First-principles data

Al5PAs2Sb2 [Cm] (-2.4% uniaxial strain parallel to [001]) was studied in PET-MAD-S 1.6 (machine-learned potential), where its volume equals 24.5 Å³/atom.

ordered LiCl0.8Br0.2 [I4/mmm] (under 12 GPa pressure) was studied in PBEsol, where its change in volume equals -19.94 %.

Within PET-OMAD-S (machine-learned potential), ordered Ta0.5Nb0.5N [P4/mmm] is found to have an energy of formation of -1.14 eV/atom.

Within r2SCAN, PbSnF2Br2 [P4mm] is found to have a volume of 22.2 Å³/atom.

Ba2Co2CrF12 [P-1] was studied in r2SCAN, where its largest spin moment on one atom equals 3.010 μB.

Within PBEsol, L10 titanium aluminide ((100)-plane biaxial strain: +1.2%) is found to have a lattice constant c of 4.089 Å, a density of 3.880 g/cm³, a mean distance to the nearest neighbour of 2.771 Å, a shortest distance from Ti to its first shell of neighbours of 2.771 Å, a longest distance from Ti to its first shell of neighbours of 2.846 Å and a strain normal to the (100) plane of -0.789 %. Experimentally, TiAl (tetragonal P4/mmm) has a = 2.826, c = 4.074 Å (phase in multiphase Dy-doped Ti-Al alloy, XRD Rietveld refinement). Experimentally, unstrained TiAl (γ, L1_0, P4/mmm) has a density of 3.837 g/cm³.

beryllium [P6_3/mmc] was studied in r²SCAN+D3(BJ), where its density of states within about 0.2 eV of the Fermi level equals 0.055 states/eV per atom, its shear modulus (Hill average) equals 174.3 GPa, its Young's modulus (Hill average) equals 361.0 GPa, its elastic constant C11 equals 344.6 GPa, its elastic constant C12 equals 29.98 GPa and its elastic constant C13 equals 0.58 GPa. When Be (P63/mmc) is measured, the shear modulus is 140 GPa (polycrystal, extruded structural-grade beryllium), the Young's modulus is 289 GPa (293 K), the C11 is 288.8 GPa (hexagonal, single crystal), the C12 is 26.7 GPa (hcp, single crystal) and the C13 is 14 GPa (single crystal, 298 K, adiabatic).

A sheet of WMoTe4 was studied in PBE, where its electron affinity equals 3.60 eV.

Co3Cu2 [P-3m1] (+2.4% uniaxial strain parallel to [0001]) was studied in BLYP, where its density of states within about 0.2 eV of the Fermi level equals 0.693 states/eV per atom, its spin polarisation near the Fermi level equals -52.63 % and its largest spin moment on one atom equals 1.549 μB.

Fe4RhCo3 [P4/mmm] ((001)-plane biaxial strain: -2.4%) was studied in LDA, where its density of states within about 0.2 eV of the Fermi level equals 1.081 states/eV per atom, its spin polarisation near the Fermi level equals -59.01 % and its largest spin moment on one atom equals 2.667 μB.

Within MS2, rocksalt lead(II) selenide [Fm-3m] is found to have a Poisson's ratio (Hill average) of 0.266, a longitudinal speed of sound in a polycrystal of 3.380 km/s, a transverse speed of sound in a polycrystal of 1.909 km/s and an elastic Debye temperature of 206.7 K. When PbSe (Fm-3m) is measured, the Poisson's ratio is 0.28, the longitudinal speed of sound is 3220 m/s, or 3.22 km/s (NaCl type), the transverse speed of sound is 1760 m/s (NaCl type) and the Debye temperature is 138 K (200 K, calorimetric).

Ba2CaTi3O9 [Cmmm] (+3.6% shear, axes [001] and [100]) was studied in AM05, where its calculated band gap equals 1.66 eV.

Within LDA, a sheet of diindium tritelluride (+1.5% in-plane biaxial strain) is found to have a mean distance to the nearest neighbour of 2.898 Å, a height between the outermost atoms of 6.850 Å, a shortest distance from Te to its first shell of neighbours of 2.845 Å and a longest distance from Te to its first shell of neighbours of 3.109 Å.

Within r2SCAN, diamond cubic tin is found to have a Poisson's ratio (Hill average) of 0.258, a Vickers hardness (empirical estimate) of 3.799 GPa, a longitudinal speed of sound in a polycrystal of 3.718 km/s, a transverse speed of sound in a polycrystal of 2.125 km/s and an elastic Debye temperature of 214.1 K. In experiments on it, the Debye temperature is 210 K (gray, calorimetric, low-temperature limit). In experiments on Sn (I41/amd), the Poisson's ratio is 0.36, the longitudinal speed of sound is 3320 m/s (298 K, rolled) and the transverse speed of sound is 1.67 km/s (298 K). In experiments on Sn (body-centred tetragonal, I41/amd), the Knoop hardness is 7 kgf/mm², or 0.069 GPa.

Within PBEsol, MgCo6P4 [P-6m2] (in the unit cell of MgRh6P4) is found to have a net moment of 0.09 μB/atom.

zincblende tin carbide was studied in PBEsol, where its lattice constant a equals 5.033 Å, its density equals 6.811 g/cm³ and its mean distance to the nearest neighbour equals 2.179 Å.

Within MACE-MPA-0 (machine-learned potential), GaBP2 [P-4m2] (under 1.5 GPa pressure) (remark: without LO-TO splitting) is found to have a top optical phonon of 498 cm-1.

Ga2Cu [P-3m1] was studied in PBE, where its density of states within about 0.2 eV of the Fermi level equals 0.289 states/eV per atom, its mean Fermi velocity equals 10.46 10⁵ m/s, its Drude plasma energy (mean over directions) equals 8.525 eV, its Drude plasma energy (in the basal plane) equals 9.484 eV, its Drude plasma energy (along c) equals 6.176 eV and its resistivity times mean free path, ρλ (mean over directions) equals 8.447 10⁻¹⁶ Ω m².

Within HSE06, ordered Si0.25Ge0.75 [P-4m2] is found to have a calculated smallest direct gap of 1.183 eV.

VO2(B) [C2/m] (+1.8% shear strain between [010] and [001]) was studied in PBEsol, where its net moment equals 0.33 μB/atom.

ordered MnGa0.5Al0.5 [Pmmm] (ferromagnetic (001) planes stacked antiferromagnetically) was studied in PBE, where its lattice constant a equals 2.713 Å, its lattice constant b equals 3.668 Å, its lattice constant c equals 5.449 Å, its density equals 6.325 g/cm³ and its mean distance to the nearest neighbour equals 2.657 Å.

Within PBEsol, GaAl2Sb3 [P3m1] (under 1 GPa pressure) is found to have a volume of 28.6 Å³/atom.

Within PBE, cubic calcium titanium oxide is found to have a calculated smallest direct gap of 2.335 eV. When CaTiO3 (orthorhombic perovskite, Pnma) is measured, the smallest direct gap is 3.5 eV (Gamma-Gamma, approximate).

Within PBEsol, B2NP [P3m1] is found to have a shear modulus (Hill average) of 191.0 GPa, a Young's modulus (Hill average) of 445.7 GPa, an elastic constant C11 of 461.9 GPa, an elastic constant C12 of 92.58 GPa, an elastic constant C13 of 62.85 GPa and an elastic constant C33 of 664.3 GPa.